First-principles data

r2SCAN run on rhombohedral NaTcO2 (R-3m) finished: ρ_calc = 5.81 g/cm3, decomposition energy (negative if stable) = 161 meV per atom, cohesive energy Ec = 4.78 eV per atom, electronic density of states at the Fermi level N(EF) = 0.23 per eV per atom
r2SCAN run on monoclinic Cu2Si2O5 (P21) finished: calculated Eg = 2.16 eV
r2SCAN+rVV10 run on Th4Ge3Bi (R-3m), (01-15) surface finished: vacuum work function = 3.79 eV
r2SCAN run on alpha-silver vanadium trioxide (C2/c) finished: average volume per atom = 14.4 Å³/atom; vs experiment: volume 14.08 Å³/atom (diffraction)
r2SCAN+D4 run on HfNb9C2P7SBr (R3m) finished: ρ_calc = 6.83 g/cm3, decomposition energy (negative if stable) = 29 meV per atom
r2SCAN run on rhombohedral CoNi2Pt2 (R-3m) finished: largest site-resolved magnetic moment = 2.06 μB, spontaneous magnetization = 0.70 T, absolute value of the spin polarization at EF = 66 %, lowest energy among non-FM spin configurations, referenced to FM = 6 meV per magnetic atom
r2SCAN run on monoclinic Pr2TiN3 (C2/c) finished: compression modulus = 135 GPa
r2SCAN run on monoclinic Na2BeSiSe4 (C2), (011)-oriented surface finished: surface energy = 0.31 J/m2
r2SCAN run on tetragonal TaNb2O3 (P4/mmm) finished: ρ_calc = 9.20 g/cm3, decomposition energy (negative if stable) = 5 meV per atom, cohesive energy Ec = 7.09 eV per atom, electronic density of states at the Fermi level N(EF) = 0.32 per eV per atom
PBEsol run on monoclinic Cu7Al2O10 (C2/m) finished: ρ_calc = 5.61 g/cm3, decomposition energy (negative if stable) = 57 meV per atom, electronic density of states at the Fermi level N(EF) = 0.42 per eV per atom
an optimally tuned hybrid (PBE-based, with a spin-orbit correction) run on triclinic Cs7GeAs7S15 (P1) finished: calculated lowest direct band gap minus fundamental band gap from the optimally tuned hybrid = 0.04 eV
r2SCAN+rVV10 run on cubic RhZnSb (F-43m), (110)-oriented surface finished: vacuum work function = 4.66 eV
HSE06 run on monoclinic LuCuMg2W4O16 (P2/c) finished: calculated Eg = 2.41 eV
r2SCAN run on monoclinic CaBiReO6 (P21) finished: ρ_calc = 6.44 g/cm3, cohesive energy Ec = 5.25 eV per atom
r2SCAN+rVV10 run on monoclinic Cs2AgTaTeS3 (Cc), neutral v_Ag finished: change in net spin moment caused by a single vacancy = 1 μB
HSEsol run on orthorhombic Ti2GeO6 (Ibam) finished: net magnetic moment μ = 0.00 μB/atom